DFT results

Calculations on P substituting for Se (site 4 of 4) in Mo3ReSe8 [Imm2] (1 in 16) with mBEEF yield a density of states within about 0.4 eV of the Fermi level of 0.192 states/eV per atom.

Calculations on the neutral point defect V_In (11-fold site) in In5 Ir1 Zr1 [P4/mmm, #123] (28-atom simulation cell) with vdW-DF-C09 yield a density of states within about 0.4 eV of the Fermi level of 0.407 states/eV per atom.

Calculations on the neutral point defect V_Ti in La1 Sb2 Ti1 [P4/nmm, #129] (32-atom simulation cell) with HSE06 yield a density of states within about 0.4 eV of the Fermi level of 0.514 states/eV per atom.

Calculations on Ta substituting for W (site 1 of 2) in W2VSnS8 [Cm] (1 in 4) with HSE06 yield a density of states within about 0.4 eV of the Fermi level of 0.190 states/eV per atom, a spin polarisation near the Fermi level of -34.93 %, a net spin moment of the cell of 3.231 μB and a largest spin moment on one atom of 1.539 μB.

With r2SCAN, we obtain for Ti2NiPtAl10 [I4/mmm] a density of states within about 0.4 eV of the Fermi level of 0.446 states/eV per atom and an energy of mixing from TiNiAl5 and TiPtAl5 in the P4/mmm structure of 1.750 meV/atom.

Calculations on a neutral W vacancy (next to 2 Ti and 12 W) in Ti3W5 [C2/m] (24-atom cell) with HSE06 yield a density of states within about 0.4 eV of the Fermi level of 0.825 states/eV per atom.

With LDA, we obtain for Al1 Mn1 Re1 [I4mm, #107] a density of states within about 0.4 eV of the Fermi level of 0.582 states/eV per atom.

Calculations on the neutral point defect V_Si in B31 nickel monosilicide (32-atom simulation cell) with r2SCAN yield a density of states within about 0.4 eV of the Fermi level of 0.271 states/eV per atom.

With SG4, we obtain for Ca4Cu6AlInSn8 [I-42m] a density of states within about 0.4 eV of the Fermi level of 0.266 states/eV per atom and an energy of mixing from Ca2Cu3AlSn4 and Ca2Cu3InSn4 in the P-4m2 structure of -1.265 meV/atom.

Calculations on the point defect Pt_Si in tetragonal yttrium disilicide (substitution level 1/20) with rev-vdW-DF2 yield a density of states within about 0.4 eV of the Fermi level of 0.421 states/eV per atom.

With r2SCAN, we obtain for Cu1 Mg2 Sc1 [P4mm, #99] a density of states within about 0.4 eV of the Fermi level of 0.542 states/eV per atom.

Calculations on Hf substituting for Ta in TiTaW [P3m1] (1 in 9) with rev-vdW-DF2 yield a density of states within about 0.4 eV of the Fermi level of 1.173 states/eV per atom.

With PBEsol, we obtain for Al substituting for In (site 2 of 3) in In3B3P5As [P3m1] (1 in 9) a density of states within about 0.4 eV of the Fermi level of 0.138 states/eV per atom.

Calculations on Cd substituting for Ga in La5Ga2 [C2/c] (1 in 8) with HSE06 (remark: doubtful: the cells may differ in a second way, such as a distortion that only some of them made, so their differences needn't come from the stated change) yield a density of states within about 0.4 eV of the Fermi level of 0.877 states/eV per atom.

With PBEsol, we obtain for V substituting for Al in beta1-Cu3Al [Fm-3m] (1 in 8) a density of states within about 0.4 eV of the Fermi level of 0.365 states/eV per atom, a spin polarisation near the Fermi level of 16.38 % and a largest spin moment on one atom of 1.911 μB.

Calculations on the point defect Ag_Zn (4-fold site) in Ga4 La2 Sc1 Zn3 [C222, #21] (substitution level 1/9) with PBEsol yield a density of states within about 0.4 eV of the Fermi level of 0.486 states/eV per atom.

Calculations on Ge6 Ir7 Mn4 [Im3̄m, #229] with HISS (remark: not the ground state) yield a density of states within about 0.4 eV of the Fermi level of 0.236 states/eV per atom, a spin polarisation near the Fermi level of 61.30 % and a largest spin moment on one atom of 4.513 μB. As measured, it has an ordered moment of 4.11 μB (for Mn, 10 K, neutron powder diffraction).

With PBEsol, we obtain for the point defect Si_Ge in Ag3 Ca4 Ge1 [R3̄m, #166] (substitution level 1/4) a density of states within about 0.4 eV of the Fermi level of 0.436 states/eV per atom.

Calculations on the point defect P_Se (3-fold site) in La1 Rh6 Se8 [R3̄, #148] (substitution level 1/16) with optB88-vdW yield a density of states within about 0.4 eV of the Fermi level of 0.487 states/eV per atom.

Calculations on the neutral point defect Ni_Ag in Ag2 Ni7 [P3̄1m, #162] (27-atom simulation cell) with PBEsol yield a density of states within about 0.4 eV of the Fermi level of 1.489 states/eV per atom, a spin polarisation near the Fermi level of -64.87 %, a net spin moment of the cell of 12.89 μB and a largest spin moment on one atom of 0.661 μB.

Calculations on Ba2 Pd4 Sb3 Sc1 [C222, #21] with PBEsol yield a density of states within about 0.4 eV of the Fermi level of 0.560 states/eV per atom.

Calculations on the point defect F_C in rock-salt zirconium carbide [Fm3̄m, #225] (substitution level 1/16) with r2SCAN+SOC yield a density of states within about 0.4 eV of the Fermi level of 0.200 states/eV per atom.

Calculations on the point defect O_C in discandium carbide [P3̄m1, #164] (substitution level 1/9) with HSE06 yield a density of states within about 0.4 eV of the Fermi level of 0.596 states/eV per atom.

With r2SCAN, we obtain for Co1 Fe1 Sb2 Ti2 [P4̄m2, #115] a density of states within about 0.4 eV of the Fermi level of 0.361 states/eV per atom, a spin polarisation near the Fermi level of -72.32 % and a largest spin moment on one atom of 1.819 μB.

Calculations on the point defect P_N in WC-type tantalum nitride (substitution level 1/18) with r2SCAN yield a density of states within about 0.4 eV of the Fermi level of 0.044 states/eV per atom.

With v2-sregTM, we obtain for the point defect Pt_In in Ni3Sn-type Ti₃In (substitution level 1/6) a density of states within about 0.4 eV of the Fermi level of 1.292 states/eV per atom.

Calculations on the neutral point defect V_Nb in Nb2 S5 Se1 W1 [Cm, #8] (36-atom simulation cell) with GFN1-xTB (tight binding) yield a density of states within about 0.4 eV of the Fermi level of 0.855 states/eV per atom.

With PBEsol, we obtain for neutral vanadium on the Mo site in Mo1 V2 [Fd3̄m, #227] (24-atom simulation cell) a density of states within about 0.4 eV of the Fermi level of 0.772 states/eV per atom.

Calculations on MoRh4 [C2/m] with PBEsol yield a density of states within about 0.4 eV of the Fermi level of 1.115 states/eV per atom.

Calculations on the point defect La_Sr in Ag3 Al2 Sr1 [P6/mmm, #191] (x_La = 25%) with PBEsol yield a density of states within about 0.4 eV of the Fermi level of 0.495 states/eV per atom.

Calculations on ordered TiCl₁.₅I₁.₅ [P6̄2m, #189] with rVV10 yield a density of states within about 0.4 eV of the Fermi level of 0.835 states/eV per atom.

Calculations on the neutral point defect Ni_Ge in Ge1 Ni1 Sn2 Sr1 [I4mm, #107] (25-atom simulation cell) with BEEF-vdW yield a density of states within about 0.4 eV of the Fermi level of 0.433 states/eV per atom.